Simulation summary

Compound  Symmetry  System  Theory  Result  experiment
ordered Sn0.25Si0.25Ge0.5  Pm  [001] axis strained uniaxially by +1%  GGA-PBEsol  first-shell Sn bond distance (max.) 2.659 Å; average lateral strain -0.188 %  -
W2MoS5Se  -  atomically thin sheet, uniaxial strain of +0.5% parallel to the shortest primitive vector  GGA-PBEsol  a-axis lattice constant 5.507 Å; cell parameter along the b axis 9.483 Å; mean nearest-neighbour distance 2.408 Å; vertical distance between the top and bottom atoms 3.282 Å; min. S–1NN distance 2.392 Å; first-shell S bond distance (max.) 2.403 Å  -
smithsonite (ZnCO3)  R-3c  +1% biaxial strain in the (0001) plane  GGA-PBEsol  out-of-plane strain ε⊥ for the (0001) orientation -1.030 %  -
La2AlInGeSi  Imm2  [100] axis strained uniaxially by +0.75%  LDA  average DOS within approximately ±0.2 eV of the Fermi level 0.231 states/eV per atom  -
Hf2Mo2CN  Cmmm  in the Ti2Mo2CN lattice  GGA-PBEsol  average DOS within approximately ±0.2 eV of the Fermi level 0.586 states/eV per atom  -
TaVO5  P2_1/m  at a pressure of 20 GPa  r²SCANh  calculated band gap Eg 2.74 eV  -
fluorite-type tin dioxide  -  -  PW91  volume 11.2 Å³/atom  SnO2 (P42/mnm): volume 11.97 Å³/atom (diffraction)
SnSi7C4Ge4  P3m1  -  GGA-PBEsol  volume 15.3 Å³/atom  -
Ga5PAs4  R3m  -  GFN1-xTB (tight binding)  Voigt–Reuss–Hill shear modulus 31.30 GPa; isotropic Young's modulus in the Voigt–Reuss–Hill (VRH) scheme 79.75 GPa; C11 105.5 GPa; C12 38.45 GPa; C13 32.22 GPa; C33 112.2 GPa  -
Hf2CoPt3Si4  C222  on the lattice of Hf2CoNi3Si4  GGA-PBE  mean nearest-neighbour distance 2.335 Å; Pt-site bond length averaged over the 4 nearest neighbours 2.350 Å  -
ScGaO3  C2/m  [100] axis strained uniaxially by -1%  GGA-PBEsol  first-shell O bond distance (max.) 2.076 Å; average lateral strain 0.283 %  -
Ba2TiSnO6  P4/mmm  uniaxially strained by +2.4% along [001], zero transverse strain  r²SCAN  E(ε) − E(0) 6.099 meV per atom; uniaxial stress (tension positive) 6.304 GPa  -
β-quartz silica  -  -  non-SCC DFTB (tight binding)  total energy with respect to the Ama2 structure 2.04 meV per atom  -
ordered W0.5Mo0.5S2  P-6m2  [0001] axis strained uniaxially by +1.2%  LDA  E(ε) − E(0) 0.194 meV per atom; uniaxial stress (tension positive) 0.567 GPa  -
MgHfSi2O7  C2  [010] axis strained uniaxially by -3%  GGA-PBE  electron effective mass 0.57 mₑ  -
Bi3SbSe6  -  atomically thin sheet, -1% in-plane uniaxial strain perpendicular to the shortest lattice vector  GGA-PBE  CBM depth below vacuum 4.69 eV  -